DFT results

RbBiO2 (space group C2/c); r2SCAN; volume 21.5 Å³/atom
VSbO4 (space group Pbcn); r2SCAN+rVV10; total magnetic moment per atom 0.00 Bohr magnetons per atom
GaPbSb (space group I4mm); r2SCAN+rVV10; volume 26.0 Å³/atom
LaAu2Al3 (space group P6/mmm), (21-30) surface; r2SCAN; surface energy σ 1.22 J/m2
double perovskite Ba₂MnMoO₆; harmonic phonons in HSE06 (as a correction to r2SCAN's, with PBEsol+U's Born charges); HSE06-calculated single-axis √⟨u²⟩ of O at T = 298 K 0.095 Å; average O phonon frequency (HSE06) 377 cm⁻¹
rhombohedral BiFeO₃, temperature: 300; r2SCAN+U (remark: without scattering by spins); r2SCAN+U Boltzmann-transport lattice thermal conductivity κ_l along the highest-κ direction at 300 K 3.82 W/m-K; orientation-averaged κ_ph at 300 K with all elements monoisotopic (Boltzmann transport, r2SCAN with a Hubbard U correction) 3.77 W/m-K; κ_ph,a (300 K, r2SCAN+U BTE) 3.82 W/m-K; b-axis κ_L at 300 K from the phonon BTE with r2SCAN+U 3.82 W/m-K; r²SCAN+U Boltzmann transport lattice thermal conductivity κ_lat along [001] at 300 K 3.67 W/m-K; vs experimental value: thermal conductivity 2.17 W/(m K) (295 K, optothermal Raman thermometry)
Ag2ZnGeTe4 (space group I-4); Boltzmann equation in r2SCAN+rVV10; relative coherence contribution to the lattice thermal conductivity at 300 K (BTE, r2SCAN) 7.48 %; max/min LTC anisotropy at 300 K (DFT-r2SCAN + BTE) 1.07; r2SCAN BTE phonon thermal conductivity κ_ph in the direction of poorest heat conduction at 300 K 1.16 W/m-K; mean phonon Γ/ω at 300 K (r2SCAN BTE) 3.99 %; r²SCAN+rVV10 κ_l,avg at T = 300 K 1.2 W/m-K
ScReSi (space group Pnma); r2SCAN, from the optical spectrum; Drude plasma energy ħω_p 2.53 eV
TiMoN2 (space group Pmmn); r2SCANh; mass density 7.46 g/cm3; decomposition energy (negative if stable) 35 meV per atom
xenotime-type ScPO₄(100) surface; r2SCAN+rVV10; E_vac − E_VBM 7.94 eV
La₂Cu₂Cd (space group Cmmm); r2SCAN; total magnetic moment per atom 0.00 Bohr magnetons per atom
CuPS (space group Pnma); r2SCAN; EPC constant λ at a p-type doping level of 0.1 holes/atom (r2SCAN) 0.23; logarithmic average phonon frequency ω_log at 0.1 holes per atom in r2SCAN 18.2 meV; anisotropic T_c at a doping of 0.1 holes per atom (r2SCAN) 0.0 K; r2SCAN superconducting transition temperature at a doping of 0.1 holes per atom 0.0 K
B1 CaPo; r2SCAN; shear modulus 23 GPa; elastic modulus (E) 57 GPa
spinel ZnFe₂O₄; PBEsol+DMFT at 600 K with no U on the anions, paramagnetic, at long wavelengths; DMFT refractive index n in the long-wavelength limit 1.961; vs experimental value: refractive index 2.36 (franklinite, at 671 nm, approximate, Li light, natural mineral)
Sr₂CaP₂ (space group Cmc2₁); r2SCAN+rVV10; mass density 3.10 g/cm3; decomposition energy (negative if stable) 23 meV per atom; cohesive energy E_c 3.93 eV per atom
NaGd₂Se₃ (space group Immm); HSE06 (remark: without scattering by electrons or spins, k-mesh untested; metallic, and in good metals electrons carry most of the heat; the lattice part leaves out scattering by electrons, so may be too high); a-axis lattice thermal conductivity at 300 K (BTE, HSE06) 6.45 W/m-K; BTE-calculated LTC along the b axis at 300 K using HSE06 8.52 W/m-K; lattice thermal cond. κ_latt ∥ c (T = 300 K, HSE06, Boltzmann eq.) 4.65 W/m-K; isotopically pure mean κ_L at 300 K (HSE06, BTE) 6.63 W/m-K; highest principal lattice thermal conductivity at 300 K from the Peierls–Boltzmann equation with the HSE06 hybrid functional 8.52 W/m-K